Compound	Space group	Case	Theory	Result	experiment
orthorhombic Ga<sub>4</sub>BPAs<sub>4</sub>	No. 44	-	DFT-HSE06	calculated smallest direct gap 0.964 eV	-
h-BN	-	uniaxially strained by -2.4% along [1-100]	GFN1-xTB (tight binding)	calculated smallest direct gap 3.433 eV	BN (hexagonal (h-BN), P63/mmc): smallest direct gap 6.4 eV (film, 300 K, photocurrent spectroscopy)
hexagonal CsBrCl<sub>2</sub>	No. 194	-	DFT-HSE06	calculated smallest direct gap 3.991 eV	-
c-Hf<sub>3</sub>N<sub>4</sub>	-	biaxial ε<sub>∥</sub> = -3%, (110) plane	DD-r²SCANH+SOC	calculated smallest direct gap 1.819 eV	unstrained Hf3N4 (cubic (c-Hf3N4), I-43d): band gap 1.8 eV
tetragonal AuInSnTe<sub>4</sub>	No. 82	-	evGW0@r²SCAN	calculated smallest direct gap 0.896 eV	-
monoclinic Al<sub>4</sub>Ge<sub>4</sub>Te<sub>3</sub>S	No. 6	at the lattice parameters of Ga<sub>4</sub>Ge<sub>4</sub>Te<sub>3</sub>S	HSE12	calculated smallest direct gap 1.451 eV	-
monoclinic Sr<sub>2</sub>CPNIBr	No. 6	-	DFT-r2SCAN	calculated smallest direct gap 3.317 eV	-
orthorhombic Hf<sub>4</sub>ZrSnN<sub>8</sub>	No. 38	uniaxially strained by -2.4% along [010]	DFT-HSE06	calculated smallest direct gap 1.339 eV	-
triclinic C<sub>15</sub>H<sub>10</sub>O<sub>2</sub>	No. 2	1.5 GPa	GW (G0W0@PBEsol)	calculated smallest direct gap 3.300 eV	-
trigonal Zr<sub>2</sub>SnS<sub>2</sub>Se<sub>4</sub>	No. 156	-	DFT-HSE06	calculated smallest direct gap 1.671 eV	-
Sc2OIBr	C2/m	-	HSE06+D3(BJ)	calculated smallest direct gap 0.654 eV	-
LaFeO3	Imma	-	DFT-HSE06	calculated smallest direct gap 3.673 eV; largest spin moment on one atom 4.089 μB	LaFeO3 (Pnma): ordered moment 4.6 μB (for Fe)
trigonal Hg<sub>2</sub>MgSeTe<sub>2</sub>	No. 156	-	DFT-HSE06	calculated smallest direct gap 0.601 eV	-
brookite TiO<sub>2</sub>	-	-	DFT-r2SCAN	calculated smallest direct gap 2.683 eV	band gap 3.2 eV (brookite)
triclinic SnSiGeO<sub>6</sub>	No. 1	-	HSE06@PBE	calculated smallest direct gap 4.998 eV	-
triclinic C<sub>6</sub>H<sub>6</sub>AlIO<sub>2</sub>	No. 2	1 GPa	HSE06+D3	calculated smallest direct gap 4.030 eV	-